DFT results

Pb3Sn2Se2S3 (C2/m)
functional: DFT-PBEsol
calculated energy gap: 0.0 eV

rhodium trifluoride (R-3c, No. 167), (11-20) surface plane, film thickness 4.9 Å
functional: DFT-PBEsol
calculated energy gap: 0.2 eV

Ge₃SiO₈ (P2/m, No. 10)
functional: hybrid DFT (HSE06)
calculated energy gap: 4.1 eV

PbZnS₂ (Cm, No. 8)
functional: PW91
calculated energy gap: 1.2 eV

AlGaCO (Pm, No. 6)
functional: PBE+D3(BJ)
calculated energy gap: 0.0 eV

BaPb₃S₂O₁₀ (Cm, No. 8)
functional: PBE0@PBE
calculated energy gap: 5.5 eV

Y2LuScTa4O16 (C2)
functional: DFT (LDA)
calculated energy gap: 3.8 eV

InGaAlN₃ (P3m1, No. 156), (11-20) surface plane, film thickness 4.9 Å
functional: HSE06@PBE
calculated energy gap: 1.9 eV

Na (Pm-3n), (001) surface, 7.5 Å film
functional: DFT-PBE
calculated energy gap: 0.0 eV
experiment: bulk Na (bcc, Im-3m): band gap 0 eV (a metal, no gap)

rock-salt nickel oxide, (001) surface plane, film thickness 8.4 Å
functional: RPBE
remark: not the ground state
calculated energy gap: 0.0 eV
experiment: bulk NiO (rock salt, Fm-3m): band gap 3.7 eV

PbSb2O6-type strontium metaantimonate (P-31m, No. 162)
functional: DFT-PBE
calculated energy gap: 2.8 eV
experiment: band gap 5.0 eV (powder, optical)

Li₂AuGa (F-43m, No. 216), (110) surface plane, film thickness 6.5 Å
functional: PBE+rVV10L
calculated energy gap: 0.0 eV

Zr₃Te₂S (R32, No. 155)
functional: HSE03
remark: doubtful: the step to a band edge, which was taken from another method's bands, may not hold here
calculated energy gap: 0.0 eV

Pd₂GeSi (Pmn2₁, No. 31)
functional: revPBE
calculated energy gap: 0.0 eV

Ba₄HfTiZr₂O₁₂ (I4/mmm, No. 139)
functional: hybrid DFT (HSE06)
calculated energy gap: 3.9 eV

tetragonal iron telluride, two-dimensional (2D) nanosheet, 2-layer
functional: DFT (LDA)
calculated energy gap: 0.0 eV

Zr2SiGe (Pmn21), (100) surface, 3.8 Å film
functional: DFT-PBE
calculated energy gap: 0.0 eV

silicon carbide (P-6m2, No. 187), two-dimensional (2D) nanosheet, 3-layer
functional: hybrid DFT (HSE06)
calculated energy gap: 2.8 eV
experiment: bulk SiC (4H, P63mc): band gap 3.26 eV (below 5 K)

germanium dioxide (I4₁/amd, No. 141)
functional: revTPSS
calculated energy gap: 2.2 eV
experiment: GeO2 (rutile, P42/mnm): band gap 4.68 eV

zinc-blende gallium nitride (F-43m, No. 216), (110) surface plane, film thickness 9.6 Å
functional: PBE0@PBE
calculated energy gap: 3.5 eV
experiment: bulk GaN (zincblende, F-43m): band gap 3.3 eV (0 K, direct)

TaVO₅ (P2₁/m, No. 11), (010) surface plane, film thickness 7.5 Å
functional: HSEsol
calculated energy gap: 3.1 eV

Fe₃Ge (Pm-3m, No. 221), (111) surface plane, film thickness 6.3 Å
functional: DFT-PBE
calculated energy gap: 0.0 eV

HgIn (R-3m), (11-20) surface, 11.1 Å film
functional: DFT-PBE
calculated energy gap: 0.0 eV
experiment: bulk HgIn (R-3m): band gap 0 eV (a metal, no gap)

GaAl₂Sb₃, (11-20) slab, approx. thickness: 9 Å, orientation: {110} (parent cubic basis), substitution: P for outermost Sb
functional: PBE+D3(BJ)
calculated energy gap: 0.7 eV

Cs (Im-3m)
functional: DFT (r2SCAN)
calculated energy gap: 0.0 eV
experiment: band gap 0 eV (bcc, a metal, no gap)

TiVSi4 (P21/m), (010) surface, 3.6 Å film
functional: DFT (LDA)
calculated energy gap: 0.0 eV

HfSnO4, (010) film, about 10 Å thick ({110} on the underlying tetragonal axes), with Se for the outermost O
functional: DFT-PBEsol
calculated energy gap: 0.0 eV

scheelite hafnium germanate
functional: revPBE
calculated energy gap: 4.0 eV

Rb₂HfI₂Cl₄ (I4/mmm, No. 139)
functional: DFT-PBE
calculated energy gap: 3.1 eV

Ga2AlPAs2 (P3m1)
functional: PBE0@PBE
calculated energy gap: 2.2 eV

WMoSe4 (C2/m)
functional: PBE+D3(BJ)
calculated energy gap: 0.8 eV
experiment: Mo0.5W0.5Se2 (monolayer, P63/mmc): optical gap 1.65 eV (monolayer, 12 K, photoluminescence)

Cd₅STe₄ (Cm, No. 8)
functional: DFT-PBE
calculated energy gap: 0.3 eV